Calculated properties

K1 Na1 Sn7 (space group P3m1) was studied in DFT-PBE, where its volume equals 31.1 Å³ per atom. Au2 Ni1 Sn1 (space group F-43m) was studied in DFT-PBE, where its density equals 13.56 g/cm³, its mean distance to the nearest neighbour equals 2.832 Å, its lattice constant a equals 6.541 Å and its mean distance from the Ni site to its 8 nearest neighbours equals 2.832 Å. Within PET-OMat-S (machine-learned potential), Si1 Th1 (space group P6_3/mmc) is found to have a lowest optical phonon at the zone centre (negative if imaginary) of 61.58 cm⁻¹. Within MACE-MPA-0 (machine-learned potential), Hf2 O9 Sr3 Zr1 (space group P4/mmm) ((110) biaxial strain, ε = -1.5%) is found to have an energy relative to the unstrained cell of 6.518 meV/atom and a mean in-plane stress, positive in tension of -4.949 GPa. I4 Pb1 Zn1 (space group P3m1) ((0001) biaxial strain, ε = +2.4%) was studied in CHGNet 0.3.0+D3(BJ) (machine-learned potential), where its volume equals 36.6 Å³ per atom. Within DFT-PBE, cubic SrMoO3 (space group Pm-3m) is found to have a volume of 12.8 Å³ per atom. ScBa2NbO6 (space group P4/mmm) was studied in DFT (LDA), where its energy of formation equals -3.46 eV per atom. Within DFT-r2SCAN, C4 Mo3 W1 (space group P6_3/mmc) ((0001) biaxial strain, ε = +1.2%) is found to have a density of states within about 0.4 eV of the Fermi level of 0.350 states/eV per atom, an energy relative to the unstrained cell of 6.226 meV/atom and a mean in-plane stress, positive in tension of 7.739 GPa. Within DFT-r2SCAN, Pt2InP (space group Pmn21) is found to have a density of states within about 0.2 eV of the Fermi level of 0.288 states/eV per atom. Within LAK, Ge1 Si3 Ti4 (space group P2/m) (remark: doubtful: it includes the strain energy of another functional's geometry) is found to have an energy of formation of -0.40 eV per atom. O6 Se2 Ti1 (space group P2_1/c) ((100) in-plane biaxial strain of +3%, no out-of-plane cell relaxation) was studied in DFT-PBE, where its lowest optical phonon at the zone centre (negative if imaginary) equals 42.04 cm⁻¹. Within DFT-PBEsol, Co1 Pd1 (space group Pmmn) ((010) in-plane biaxial strain of +1.5%, no out-of-plane cell relaxation) is found to have a mean distance to the nearest neighbour of 2.513 Å, a shortest distance from Co to its first shell of neighbours of 2.496 Å and a longest distance from Co to its first shell of neighbours of 2.977 Å. As measured, Ta2O5 (phase not stated) at ambient pressure has a band gap of 4.0 eV. B-Ta2O5 (space group C2/c) (at 4 GPa) was studied in r²SCAN+rVV10, where its calculated band gap equals 3.69 eV. Measurements on unstrained Ga2 Th1 (P6/mmm) find a volume of 22.17 Å³/atom (diffraction). Within PET-OMat-S (machine-learned potential), Ga2 Th1 (space group P6/mmm) ((0001) biaxial strain, ε = +1.5%) is found to have a volume of 22.7 Å³ per atom. C1 Hf2 N2 Ti1 (space group Imm2) was studied in PET-OMat-S (machine-learned potential), where its volume equals 11.3 Å³ per atom. Within DFT-PBE, Pt1 W1 (space group Pmma) ((100) biaxial strain, ε = -1%) is found to have a density of states within about 0.2 eV of the Fermi level of 0.669 states/eV per atom, a mean Fermi velocity of 3.942 10⁵ m/s, an energy relative to the unstrained cell of 6.155 meV/atom and a mean in-plane stress, positive in tension of -6.420 GPa. Al4 Ta1 Ti1 (space group F222) was studied in DFT-PBE, where its lattice constant a equals 5.145 Å, its lattice constant b equals 8.417 Å, its lattice constant c equals 9.283 Å, its density equals 5.564 g/cm³ and its mean distance to the nearest neighbour equals 2.743 Å. Within PET-MAD-S 1.6 (machine-learned potential), Ga4Al3Sb3As4 (space group R3m) is found to have an elastic constant C44 of 30.78 GPa. Experimentally, AlN (P63mc) has a band gap of 6.1 eV (wurtzite, 0 K). wurtzite AlN (space group P63mc) was studied in GW (G₀W₀@PBEsol), where its calculated smallest direct gap equals 5.779 eV. Pb2 Se1 Te2 Zn1 (space group P-3m1) was studied in DFT-PBE, where its calculated band gap equals 0.00 eV. α-Ge3N4 ((0001) biaxial strain, ε = -0.8%) was studied in PET-OMAD-S (machine-learned potential), where its energy relative to the unstrained cell equals 1.752 meV/atom and its mean in-plane stress, positive in tension equals -2.790 GPa. A sheet of BiSbSe3 (+1.5% biaxial strain in its plane) was studied in PBE0@PBE (remark: doubtful), where its ionization potential equals 6.39 eV. HfTiN2 (space group P-6m2) was studied in MACE-MPA-0 (machine-learned potential) (remark: without LO-TO splitting), where its top optical phonon equals 597 cm⁻¹. Hf3 N8 Si3 (space group R3) (+1.5% axial strain in the [0001] direction) was studied in DFT-PBE, where its volume equals 11.9 Å³ per atom.